compound; space group; case; functional; remark; result; measured
rhombohedral Ti2NbTa2C5; R3m, no. 160; -2% uniaxial strain along [0001]; LAK; -; theoretical bandgap 0.00 eV; -
monoclinic TiSiO4; P2/c, no. 13; at 16 GPa; PBEsol; doubtful; hole effective mass (harmonic mean over directions) 1.526 mₑ; -
triclinic SiGe3N4O2; P1, no. 1; -1.6% uniaxial strain along [010]; PBE+D3(BJ); -; effective mass of electrons 0.39 mₑ; -
cubic BN; -; -0.8% biaxial strain in the (001) plane; r2SCAN; -; mean atomic volume 5.8 A^3/atom; unstrained BN (F-43m): volume = 5.91 Å³/atom (diffraction)
orthorhombic SnGe2N4; Imma, no. 74; +1.5% biaxial strain in the (001) plane; PBE; doubtful: the gap is so narrow that the bands may be inverted; hole effective mass (harmonic mean over directions) 0.724 mₑ; -
rhombohedral NiCl2; R-3m, no. 166; on the lattice of NiBr2; rev-vdW-DF2; -; "nearest-neighbor distance averaged over all atoms 2.448 Å; ⟨d_NN⟩ (Cl site, 3-fold coordination) 2.448 Å"; -
rhombohedral Zn2STe; R3m, no. 160; -1.6% biaxial strain in the (0001) plane; GLLB-SC; -; effective mass of electrons 0.16 mₑ; -
Ta6CN2; P312; +1.6% biaxial strain in the (10-10) plane, other dimensions held; r2SCAN; -; "nearest-neighbor distance averaged over all atoms 2.181 Å; shortest C–neighbor distance in the first coordination shell 2.184 Å; largest C–ligand distance in the first coordination shell 2.204 Å"; -